Calculated properties

Calculations on the (010) facet of Ta2W3 (Fmmm) (9.1 Å film) with DFT (PBE) yield an electron work function of 4.79 eV.
With DFT (PBE), we obtain for the (100) facet of GaNi2Sb (Pmn2_1) (7.3 Å film) an electron work function of 4.52 eV.
Calculations on a slab model of the (100) surface of NiSi (nickel monosilicide) (about 10 Å thick) with DFT (PBEsol) yield an electron work function of 4.87 eV.
With HSEsol, we obtain for the (100) facet of HfSiSe (hafnium silicon selenide) (P4/nmm) (9.0 Å film) (remark: doubtful) an electron work function of 4.70 eV.
With DFT (PBE), we obtain for the (100) facet of GeRu2Si (P2_1) (9.5 Å film) an electron work function of 4.61 eV.
With DFT-LDA, we obtain for the (010) facet of MoTi (Cmmm) (7.0 Å film) an electron work function of 4.96 eV.
With RPBE, we obtain for the (101) facet of CuO (cupric oxide) (P4_2/mmc) (7.7 Å film) an electron work function of 5.31 eV. Experimentally, CuO (tenorite, C2/c) has a work function of 5.3 eV.
With DFT-LDA, we obtain for an atomically thin sheet of ClCrP (P3m1) (4 layers) (remark: doubtful) an electron work function of 6.29 eV.
With DFT (PBEsol), we obtain for the (010) surface of HfTi3N2 (Amm2) (3.5 Å film) an electron work function of 3.81 eV.
With DFT (PBE), we obtain for a slab model of the (001) surface of NiS (nickel(II) sulfide) (about 14 Å thick, with Te for the outermost S) an electron work function of 4.04 eV.
With DFT (PBEsol), we obtain for the (110) facet of Heusler GeLiPd2 (Fm-3m) (6.4 Å film) an electron work function of 4.10 eV.
With DFT (PBEsol), we obtain for the (11-20) facet of CMoW (P3m1) (6.1 Å film) an electron work function of 4.30 eV.
With RPBE, we obtain for the (001) facet of NbS2 (niobium disulfide) (I4_1/amd) (11.9 Å film) an electron work function of 4.98 eV.
With DFT (PBEsol), we obtain for an atomically thin sheet of Se4SnTi (C2/m) (3 layers) an electron work function of 5.75 eV.
Calculations on the (100) surface of AgCuIn4 (I422) (13.7 Å film) with PBE+D3(BJ) yield an electron work function of 3.90 eV.
Calculations on the (11-20) surface of WCr2P3 (P-6m2) (4.7 Å film) with DFT (PBEsol) (remark: doubtful) yield an electron work function of 4.84 eV.
With DFT (PBEsol), we obtain for the (100) surface of WMoNi4 (C2/m) (15.2 Å film) an electron work function of 5.20 eV.
Calculations on the (010) facet of CoFe (P2_1/m) (16.0 Å film) with DFT (PBEsol) yield an electron work function of 4.67 eV.
With DFT (PBEsol), we obtain for the (110) surface of fluorite-type CoSi2 (Fm-3m) (9.4 Å film) an electron work function of 4.93 eV. Measurements on CoSi2 (Fm-3m) find a work function of 4.62 eV (polycrystal).
With DFT (PBE), we obtain for the (11-20) facet of LiPt (P-6m2) (8.3 Å film) an electron work function of 3.84 eV.
Calculations on the (11-20) facet of LiMnS2 (R-3m) (5.3 Å film) with DFT (PBE) (remark: not the ground state) yield an electron work function of 4.61 eV.
Calculations on an atomically thin sheet of ZrTe2 (zirconium ditelluride) (P-3m1) (4 layers) with DFT (PBEsol) yield an electron work function of 4.95 eV.
With DFT (PBE), we obtain for the (100) facet of ClFeP (Pmn2_1) (8.3 Å film) (remark: doubtful) an electron work function of 5.20 eV.
With r2SCAN+rVV10, we obtain for an atomically thin sheet of S5SeSn2Ta (Cm) (2 layers) (remark: doubtful) an electron work function of 5.87 eV.
With DFT-LDA, we obtain for an atomically thin sheet of NbO4Ta (Cm) (1 layer) an electron work function of 7.29 eV.
With DFT-LDA, we obtain for an atomically thin sheet of MoS4Zr (Pmmn) (1 layer) an electron work function of 6.36 eV.
Calculations on an atomically thin sheet of Mo3SeTe7W (Pm) (2 layers) with PBE+D3(BJ) (remark: doubtful) yield an electron work function of 4.45 eV.
With DFT (PBEsol), we obtain for a sheet of Mo4S3Te5 (remark: doubtful) an electron work function of 5.01 eV.
Calculations on the (10-10) facet of Hf3S3Sb2 (P-62m) (6.3 Å film) with DFT (PBEsol) yield an electron work function of 3.61 eV.
Calculations on an atomically thin sheet of CdCl2-type cobalt chloride (1 layer) with LDA+U (remark: doubtful: the run may have ended in a false, metastable or unconverged electronic or spin state) yield an electron work function of 6.80 eV.
Calculations on an atomically thin sheet of Td-tungsten ditelluride (2 layers) with DFT (PBE) yield an electron work function of 3.66 eV. In the lab, WTe2 (Pmn21) shows a work function of 4.9 eV ((001) face, laser ARPES).
Calculations on the (110) facet of Nb (niobium) (14.0 Å film) with DFT (PBE) yield an electron work function of 4.52 eV. As measured, it has a work function of 4.63 eV ((110) face).